aluminium orthophosphate (P2₁, #4)
functional: PBEsol
remark: doubtful
average nearest-neighbor distance ⟨dNN⟩: 1.573 angstrom
smallest interatomic separation: 1.534 angstrom

indium monobismuthide(100) surface (P4/nmm, #129), 7.5 Å film
functional: PBE
surface energy per unit area: 0.37 J/m^2

In3GaS4 (Pm)
functional: PBEsol
CBM effective mass: 0.26 m_e

Sr6GaN5 (P63/mcm)
functional: HSE06
calculated HOMO-LUMO energy gap ΔEHL: 1.194 eV

Sb2Se3, neutral Se vacancy (3-fold site) in a sheet, 35-atom cell
functional: revPBE+D3(BJ)
VBM depth below vacuum: 4.86 eV

Al₂GaN₃ (P3m1, #156), Si atom occupying a Ga lattice site, 1 in 4
functional: PBEsol
cell parameter a: 3.107 angstrom
lattice parameter c: 7.595 angstrom
average bond length at the dopant site (4 nearest neighbors): 1.783 angstrom
relative change in volume per atom: -1.774 %

Si₂CGe(112̄0) surface (R3m, #160), 6.9 Å film
functional: PBE
average nearest-neighbor distance ⟨dNN⟩: 2.008 angstrom
height difference between the highest and lowest nuclei in the film: 6.794 angstrom
smallest interatomic separation: 1.840 angstrom

AlGaIn₂N₄ (Pm, #6)
functional: PBE0@PBE
calculated energy band gap: 2.49 eV

vanadyl molybdate (P4/n, #85), two-dimensional (2D) nanosheet, 1 layer
functional: r2SCAN+D3(BJ)
net spin moment: 0.14 μB per atom

tungsten(IV) selenide, Nb atom occupying a W lattice site in a sheet, 25% Nb
functional: HSE06
remark: doubtful
M_tot per cell: 0.333 μ_B
highest spin moment of any atom: 0.100 μ_B

VC (P-6m2)
functional: PBE
net spin moment: 0.23 μB per atom

ordered Sn₀.₅Si₀.₅O₂(010) surface (Cmmm, #65), 6.5 Å film
functional: PBE
average nearest-neighbor distance ⟨dNN⟩: 1.862 angstrom
height difference between the highest and lowest nuclei in the film: 5.843 angstrom
smallest interatomic separation: 1.744 angstrom

PbCl2-type tin dichloride, Al atom occupying a Sn lattice site, 25% Al
functional: rev-vdW-DF2
cell parameter a: 7.851 angstrom
lattice constant b: 4.372 angstrom
lattice parameter c: 9.018 angstrom
average bond length at the dopant site (7 nearest neighbors): 2.959 angstrom
relative change in volume per atom: -0.473 %

C49 titanium disilicide(001) surface (Cmcm, #63), 8.9 Å film
functional: PW91
calculated energy band gap: 0.00 eV
measured: bulk TiSi2 (C49, Cmcm): band gap = 0 eV (metallic, no gap)

WMoS2Se2 (Cm), sheet, 1 layer
functional: HSE06@PBE
calculated energy band gap: 2.07 eV
measured: WMoS2Se2 (alloy, P63/mmc): optical gap = 1.74 eV (nanostructure, UV-Vis absorbance)

rock-salt stannous telluride(001) surface (Fm3̄m, #225), 12.6 Å film
functional: LDA (VWN)
calculated energy band gap: 0.36 eV
measured: bulk SnTe (NaCl type, Fm-3m): band gap = 0.3 eV

WTiS4 (Imma)
functional: PBEsol
electronic density of states near the Fermi level (within about 0.4 eV): 0.480 states/eV per atom

Ni₂CuI₆ (C2/m, #12), two-dimensional (2D) nanosheet, 1 layer
functional: WC
remark: not the ground state; doubtful: it includes the strain energy of another functional's geometry
cleavage energy: 0.05 J/m^2

HgInGaSe4 (C2)
functional: PBEsol
hole effective mass (harmonic mean over directions): 0.183 m_e
E_mix (ref. HgIn₂Se₄ and HgGa₂Se₄, both I4̄): -3.534 meV/atom

ScInAl2N4 (P2/m)
functional: PBEsol
Al–neighbour distance averaged over the 6 closest atoms: 2.082 angstrom

AlCu₂Au (Pmmm, #47)
functional: vdW-DF2
remark: doubtful: it relaxed to a cell whose proportions differ from the given one's by over 8%
calculated energy band gap: 0.00 eV

Fe2Co4Ni, (100) film, about 10 Å thick (on the ordered crystal's own axes)
functional: PBEsol
WF: 4.59 eV

Al₆P₃As₂Sb (C2, #5)
functional: PBEsol
E_form: -0.42 eV per atom

HfZn₂GeO₆ (R3, #146)
functional: PBE
E_form: -2.07 eV per atom